DFT results

compound & symmetry & functional & result & expt. \\
\hline
Al$_{3}$RhScY$_{2}$Si$_{2}$ & #38 & DFT-r2SCAN & elastic stiffness C44 73.5 GPa; elastic stiffness C55 103 GPa; elastic stiffness C66 105 GPa & - \\
Al$_{4}$PtNiCo$_{2}$ & #166 & DFT-r2SCAN & elastic stiffness C11 332 GPa; elastic stiffness C12 108 GPa; elastic stiffness C13 90.5 GPa; elastic stiffness C33 351 GPa; elastic stiffness C44 90.7 GPa; elastic stiffness C14 -31.5 GPa & - \\
Pd$_{2}$S$_{3}$ & #63 & r2SCAN+rVV10 & elastic stiffness C11 106 GPa; elastic stiffness C12 22.1 GPa; elastic stiffness C13 57.3 GPa; elastic stiffness C22 31.6 GPa; elastic stiffness C23 11.7 GPa; elastic stiffness C33 117 GPa & - \\
alpha-iron(III) oxide & - & r2SCAN+U & elastic stiffness C11 360 GPa; elastic stiffness C12 170 GPa; elastic stiffness C13 142 GPa; elastic stiffness C33 319 GPa; elastic stiffness C44 89.3 GPa; elastic stiffness C14 13.5 GPa & C11 = 355.9 GPa (single crystal, 298 K, ultrasonic), C33 = 299.2 GPa (single crystal, 298 K, ultrasonic), C44 = 85.69 GPa (hematite, single crystal, 298 K) \\
SrRu2Al10 & Cmcm & DFT-r2SCAN & elastic stiffness C44 70.5 GPa; elastic stiffness C55 70.4 GPa; elastic stiffness C66 59.5 GPa & - \\
BaGeB$_{2}$S$_{6}$ & #1 & DFT-r2SCAN & elastic stiffness C24 6.4 GPa; elastic stiffness C25 1.6 GPa; elastic stiffness C26 3.7 GPa; elastic stiffness C34 5.9 GPa; elastic stiffness C35 -4.8 GPa; elastic stiffness C36 1.6 GPa & - \\
Rh$_{3}$Co$_{3}$W$_{2}$ & #6 & DFT-r2SCAN & elastic stiffness C44 107 GPa; elastic stiffness C55 119 GPa; elastic stiffness C66 113 GPa; elastic stiffness C15 3.9 GPa; elastic stiffness C25 10.6 GPa; elastic stiffness C35 -14.3 GPa & - \\
Al$_{3}$Ga$_{4}$InLa$_{2}$ & #115 & DFT-r2SCAN & elastic stiffness C11 80.7 GPa; elastic stiffness C12 55.4 GPa; elastic stiffness C13 64.6 GPa; elastic stiffness C33 106 GPa; elastic stiffness C44 42.6 GPa; elastic stiffness C66 31.5 GPa & - \\
MnSnP$_{2}$O$_{8}$ & #11 & r2SCAN+U & elastic stiffness C11 96.6 GPa; elastic stiffness C12 13.8 GPa; elastic stiffness C13 25.5 GPa; elastic stiffness C22 126 GPa; elastic stiffness C23 0.1 GPa; elastic stiffness C33 98.0 GPa & - \\
W$_{2}$NaK$_{3}$O$_{8}$ & #15 & DFT-r2SCAN & elastic stiffness C46 -3.8 GPa & - \\
TaS$_{5}$ & #11 & r2SCAN+rVV10 & elastic stiffness C11 138 GPa; elastic stiffness C12 16.5 GPa; elastic stiffness C13 15.1 GPa; elastic stiffness C22 97.1 GPa; elastic stiffness C23 7.0 GPa; elastic stiffness C33 37.1 GPa & - \\
Hf3Cu4Zn2 & C2/m & DFT-r2SCAN & elastic stiffness C46 -25.5 GPa & - \\
KCa$_{2}$(HPO$_{4}$)(H$_{2}$PO$_{4}$)$_{3}$·2H$_{2}$O & #1 & DFT-r2SCAN & elastic stiffness C11 76.1 GPa; elastic stiffness C12 28.7 GPa; elastic stiffness C13 42.2 GPa; elastic stiffness C22 69.7 GPa; elastic stiffness C23 30.7 GPa; elastic stiffness C33 65.9 GPa & - \\
SrAgScSe3 & P21/m & DFT-r2SCAN & elastic stiffness C44 28.5 GPa; elastic stiffness C55 22.3 GPa; elastic stiffness C66 38.5 GPa; elastic stiffness C15 -9.5 GPa; elastic stiffness C25 1.7 GPa; elastic stiffness C35 4.4 GPa & - \\
Ga$_{2}$FeNb$_{6}$ & #189 & DFT-r2SCAN & elastic stiffness C11 284 GPa; elastic stiffness C12 103 GPa; elastic stiffness C13 131 GPa; elastic stiffness C33 245 GPa; elastic stiffness C44 86.8 GPa & - \\
Sn$_{6}$Se$_{5}$S & #12 & r2SCAN+rVV10 & elastic stiffness C11 97.7 GPa; elastic stiffness C12 27.6 GPa; elastic stiffness C13 42.9 GPa; elastic stiffness C22 96.8 GPa; elastic stiffness C23 42.9 GPa; elastic stiffness C33 82.0 GPa & - \\
Bi$_{2}$YSbO$_{8}$ & #65 & DFT-r2SCAN & elastic stiffness C44 70.0 GPa; elastic stiffness C55 58.2 GPa; elastic stiffness C66 25.2 GPa & - \\
Hf2Fe2Si2C & C2/m & DFT-r2SCAN & elastic stiffness C44 158 GPa; elastic stiffness C55 109 GPa; elastic stiffness C66 106 GPa; elastic stiffness C15 18.9 GPa; elastic stiffness C25 2.4 GPa; elastic stiffness C35 -18.6 GPa & - \\
Au$_{2}$AgRbS$_{2}$ & #12 & r2SCAN+rVV10 & elastic stiffness C44 10.6 GPa; elastic stiffness C55 15.2 GPa; elastic stiffness C66 8.4 GPa; elastic stiffness C15 -9.6 GPa; elastic stiffness C25 5.1 GPa; elastic stiffness C35 1.2 GPa & - \\
Ba2ZnSb2 & Cmc21 & r2SCAN+rVV10 & elastic stiffness C44 15.2 GPa; elastic stiffness C55 25.7 GPa; elastic stiffness C66 28.7 GPa & - \\
Ni$_{3}$CoFe$_{2}$ & #65 & DFT-r2SCAN & elastic stiffness C11 252 GPa; elastic stiffness C12 184 GPa; elastic stiffness C13 161 GPa; elastic stiffness C22 254 GPa; elastic stiffness C23 154 GPa; elastic stiffness C33 316 GPa & - \\
RhFe$_{3}$Hf$_{4}$ & #47 & DFT-r2SCAN & elastic stiffness C11 289 GPa; elastic stiffness C12 105 GPa; elastic stiffness C13 101 GPa; elastic stiffness C22 259 GPa; elastic stiffness C23 133 GPa; elastic stiffness C33 255 GPa & - \\
Ir$_{3}$La$_{4}$ & #12 & DFT-r2SCAN & elastic stiffness C11 78.3 GPa; elastic stiffness C12 53.4 GPa; elastic stiffness C13 44.1 GPa; elastic stiffness C22 106 GPa; elastic stiffness C23 52.3 GPa; elastic stiffness C33 98.4 GPa & - \\
Tl$_{2}$Co(H$_{2}$P$_{2}$O$_{7}$)$_{2}$·2H$_{2}$O & #2 & r2SCAN+U & elastic stiffness C45 0.3 GPa; elastic stiffness C46 0.5 GPa; elastic stiffness C56 0.6 GPa & - \\
Rb3Ba2NpO6 & C2/m & DFT-r2SCAN & elastic stiffness C44 16.2 GPa; elastic stiffness C55 23.3 GPa; elastic stiffness C66 31.2 GPa; elastic stiffness C15 1.7 GPa; elastic stiffness C25 -1.1 GPa; elastic stiffness C35 -0.6 GPa & - \\
Gd$_{2}$Ba$_{3}$O$_{7}$ & #139 & DFT-r2SCAN & elastic stiffness C11 176 GPa; elastic stiffness C12 53.1 GPa; elastic stiffness C13 53.9 GPa; elastic stiffness C33 181 GPa; elastic stiffness C44 41.9 GPa; elastic stiffness C66 43.3 GPa & - \\
Ga$_{2}$Zn$_{4}$Mg$_{3}$ & #12 & DFT-r2SCAN & elastic stiffness C44 29.2 GPa; elastic stiffness C55 36.1 GPa; elastic stiffness C66 38.2 GPa; elastic stiffness C15 -19.3 GPa; elastic stiffness C25 -10.7 GPa; elastic stiffness C35 -5.2 GPa & - \\
NiScAs & #216 & DFT-r2SCAN & elastic stiffness C11 222 GPa; elastic stiffness C12 79.7 GPa; elastic stiffness C44 78.7 GPa & - \\
SnIn$_{2}$ZnO$_{6}$ & #146 & DFT-r2SCAN & elastic stiffness C15 -6.9 GPa & - \\
Pt$_{5}$ZrMg$_{4}$ & #123 & DFT-r2SCAN & elastic stiffness C11 194 GPa; elastic stiffness C12 93.6 GPa; elastic stiffness C13 122 GPa; elastic stiffness C33 159 GPa; elastic stiffness C44 87.8 GPa; elastic stiffness C66 67.2 GPa & - \\
AgBaTeF & #129 & r2SCAN+rVV10 & elastic stiffness C11 93.9 GPa; elastic stiffness C12 28.6 GPa; elastic stiffness C13 40.3 GPa; elastic stiffness C33 51.1 GPa; elastic stiffness C44 17.9 GPa; elastic stiffness C66 20.0 GPa & - \\
GaSrAsO & #186 & DFT-r2SCAN & elastic stiffness C11 133 GPa; elastic stiffness C12 48.0 GPa; elastic stiffness C13 34.9 GPa; elastic stiffness C33 96.3 GPa; elastic stiffness C44 34.9 GPa & - \\